According to PBEsol+DMFT at 600 K with a fixed double counting, paramagnetic, Co1 Cu1 Mg1 Sn1 (F$\bar{4}$3m) (double counting: fixed, bands: pbesol, kelvin: 600) has a charge gap of the paramagnetic DMFT solution of 0.0 eV, a DMFT mass enhancement 1/Z of 1.59, an electronic specific heat coefficient γ per formula unit from dynamical mean-field theory of 10.9 mJ/(mol K²), a largest long-time local moment (z component, paramagnetic DMFT) of 0.41 μB and a maximum DMFT instantaneous local moment √⟨m_z²⟩ of 1.36 μB. According to r2SCAN+rVV10, PdCrSe3 (Pm) has an enthalpy of formation of -0.55 eV per atom. According to r2SCAN+rVV10, chalcopyrite MgSnAs2 (I-42d) has an enthalpy of formation of -0.40 eV per atom. According to r2SCAN, Al3 Cu1 O5 (C2/m) has a net magnetization of 0.00 μ_B/atom. According to PBEsol+DMFT at 600 K with a fixed double counting, paramagnetic, Co1 La2 N2 (I4/mmm) (double counting: fixed, bands: pbesol, kelvin: 600) has a charge gap of the paramagnetic DMFT solution of 0.0 eV, a DMFT mass enhancement 1/Z of 3.34, an electronic specific heat coefficient γ per formula unit from dynamical mean-field theory of 39.0 mJ/(mol K²), a largest long-time local moment (z component, paramagnetic DMFT) of 1.16 μB and a maximum DMFT instantaneous local moment √⟨m_z²⟩ of 1.71 μB. According to r2SCAN, Mg2MnRuN4 (C2/m) has a V/N of 9.4 Å³ per atom. At the r2SCAN level, Mn1 N2 Sr1 (P$\bar{1}$) shows a calculated E$_g$ (direct) of 0.71 eV. According to AFQMC on cohesion (with the RPA's size correction), Ag2 As1 Cu1 S4 (I$\bar{4}$2m) has a cohesive energy from auxiliary-field quantum Monte Carlo of 3.22 eV per atom and a proportion of the cohesion energy arising from correlation effects of 59 %. According to a learned potential, on a structure that the potential relaxed and DFT didn't, Al2 As1 K1 S2 (Cmcm) has a MLIP-relaxed volume (no DFT relaxation) of 25.29 Å³ per atom, a formation energy from a machine-learning potential on its own relaxed structure without DFT relaxation of -1.109 eV per atom and a ML-potential decomposition energy (negative if stable, structure relaxed by the potential and not by DFT) of 149 meV per atom. According to r2SCAN, CaNi2 (I41/amd) has a density ρ of 4.92 g/cm3, a cohesion energy of 3.78 eV per atom and a Fermi-level density of states of 0.802 per eV per atom. Measurements on Li2 O2 (P63/mmc) find a volume of 8.47 Å³/atom (diffraction). According to r2SCAN, Li2 O2 (C2/m) has a V/N of 8.8 Å³ per atom. At the r2SCAN level, FeNiIr2 (I-4m2) shows an enthalpy of formation of -0.07 eV per atom. At the r2SCAN+U level, Co2 Li1 Ni1 O4 (Imma) shows a density ρ of 5.68 g/cm3. At the r2SCAN level, Co1 Ru3 (P6$_3$/mmc) shows a modulus of rigidity of 158 GPa and an E of 401 GPa. At the r2SCAN+rVV10 level, Ga1 I1 Te2 Zn1 (Cm) shows a density ρ of 5.36 g/cm3, an energy above the lowest-energy combination of other phases of 22 meV per atom and a cohesion energy of 2.73 eV per atom. Experimentally, CaV2O6 (C2/m) has a formation enthalpy of -2330 kJ/mol, or -2.683 eV/atom (298 K). According to r2SCAN+rVV10, CaV2O6 (Pbcn) has an enthalpy of formation of -2.87 eV per atom.